Calculated properties

Formula; Space group; Functional; Remark; Result; observed
Ta3RhSc2O6F12; #147; HSE06 hybrid DFT; -; "computed smallest valence-to-conduction band separation at the same k-point 4.59 eV; computed SOC-corrected band gap 4.53 eV"; -
Cd2PrKS4; #164; HSE06 hybrid DFT; 4f levels left out; "computed smallest valence-to-conduction band separation at the same k-point 2.79 eV; computed SOC-corrected band gap 2.75 eV"; -
BePtS2; P42/mmc; HSE06 hybrid DFT; -; computed smallest valence-to-conduction band separation at the same k-point 2.56 eV; -
Ag3PTe4; Pmn21; HSE06 hybrid DFT; -; "computed smallest valence-to-conduction band separation at the same k-point 0.74 eV; crystal density 5.85 g/cm³; ΔE vs. competing phases 32 meV per atom"; -
AlZn4SbTe4; #160; HSE06+D3; -; "computed smallest valence-to-conduction band separation at the same k-point 2.16 eV; crystal density 5.52 g/cm³; ΔE vs. competing phases 8 meV per atom"; -
YSbSe3; #62; r2SCAN meta-GGA; -; computed smallest valence-to-conduction band separation at the same k-point 1.10 eV; -
defect pyrochlore potassium tantalate; -; r2SCAN meta-GGA; -; computed smallest valence-to-conduction band separation at the same k-point 4.16 eV; KTaO3 (Pm-3m): smallest direct gap 4.15 eV (295 K, spectroscopic ellipsometry)
TlRu4Sb9Te3; #146; r2SCAN meta-GGA; -; computed smallest valence-to-conduction band separation at the same k-point 0.24 eV; -